First-principles data

Crystal, Space group, Case, Method, Result, measured
ordoñezite (zinc antimonate), -, "V_O⁰ defect (site 2 of 2), 36 atoms per supercell, pure elements as reference", MACE-MPA-0 (machine-learned potential), formation enthalpy 3.30 eV, -
β-germanium(IV) nitride, P63/m, "(0001) slab, film thickness 4.6 Å", TPSS, calculated minimum direct band gap 0.615 eV, -
aluminium oxide, P3121, -, DFT-PBEsol, V/N 12.3 Å^3/atom, Al2O3 (R-3c): volume = 8.49 Å³/atom (diffraction)
MnFePdSi, F-43m, "(110) slab, film thickness 4.1 Å", DFT-PBEsol, surface energy γ 1.81 J m-2, -
Ti2BC, P21/m, "(100) slab, film thickness 4.4 Å", PET-OMat-S (machine-learned potential), surface energy γ 1.59 J m-2, -
tantalum(V) oxide, Cmmm, "N_O defect (site 3 of 3), biaxial ε∥ = +0.8% on (001), 5% N", DFT-PBEsol, "lattice constant a 3.870 Å; b-axis lattice constant 13.11 Å; cell length c 3.864 Å; doped-site bond distance d_avg, averaged over the 2 nearest neighbours 1.944 Å; volumetric strain based on volume per atom 0.198 %", -
Mg6S2Se3Te, P3m1, "Br_Se defect (site 1 of 3), on 1 of 12 sublattice sites", DFT (r2SCAN), substitution energy E_sub 1.91 eV, -
HfZrP2Cl2, Pm, -, PBE+D3(BJ), average spacing between adjacent layers 5.926 Å, -